Calculated properties

At the DFT-PBEsol level, a sheet of Bi2Te2S [R3m] (1 layer) (remark: doubtful) shows an electron affinity χ of 4.18 eV.

Experiment gives the (110) surface of GaP (F-43m) an electron affinity of 3.45 eV (single crystal, (110) face, cleaved surface, approximate preliminary value, photoemission). At the HSE06@PBE level, GaP(110) surface (t_film = 11.5 Å) shows an electron affinity χ of 4.00 eV.

As measured, Li3Sb (hexagonal, P63/mmc) has an electron affinity of 2.9 eV (n-type photocathode). According to DFT-PBE, hexagonal Li3Sb(0001) surface (t_film = 12.5 Å) has an electron affinity χ of 2.24 eV.

In the lab, AlN (wurtzite, P63mc) shows an electron affinity of 1.9 eV (298 K). At the DFT-PBEsol level, AlN(11-20) surface (t_film = 9.4 Å) shows an electron affinity χ of 2.99 eV.

Experiment gives InSe (layered, R3m) an electron affinity of 4.45 eV (few layers). According to PBE+D3, a 2D sheet of gamma-InSe (2 ML) has an electron affinity χ of 4.61 eV.

At the HSE06@PBE level, a sheet of Bi3SbS6 (remark: doubtful) shows an electron affinity χ of 5.05 eV.

At the PBE+D3(BJ) level, a 2D sheet of In2SeS [P3m1] (3 ML) (remark: doubtful) shows an electron affinity χ of 4.89 eV.

At the DFT-PBE level, a 2D sheet of Sb2Se2Te (in-plane strain εxx = εyy = -1.5%) (remark: doubtful) shows an electron affinity χ of 4.59 eV.

According to PBE+D3(BJ), LiBeP(100) surface [P4/nmm] (t_film = 5.4 Å) has an electron affinity χ of 3.70 eV.

At the HSE06@PBE level, zinc-blende BP(110) surface (t_film = 16.1 Å) shows an electron affinity χ of 4.72 eV.

At the r²SCAN+rVV10 level, KAlF4(100) surface [I-4m2] (t_film = 18.3 Å) shows an electron affinity χ of 2.07 eV.

According to DFT (LDA), a neutral Cl vacancy in a sheet of CrOCl (24-atom cell) (remark: doubtful) has an electron affinity χ of 4.92 eV.

At the DFT (r2SCAN) level, the (11-20) surface of Ga2Al3As4Sb [R3m] (6.1 Å film) shows an electron affinity χ of 4.94 eV.

At the DFT (r2SCAN) level, ZrOSe(100) surface [P4/nmm] (t_film = 9.1 Å) shows an electron affinity χ of 4.10 eV.

According to PBEsol+D3(BJ), GaAlInP3(11-20) surface [P3m1] (t_film = 4.0 Å) has an electron affinity χ of 3.77 eV.

At the DFT-PBE level, a 2D sheet of Ga2SeS (remark: doubtful) shows an electron affinity χ of 4.13 eV.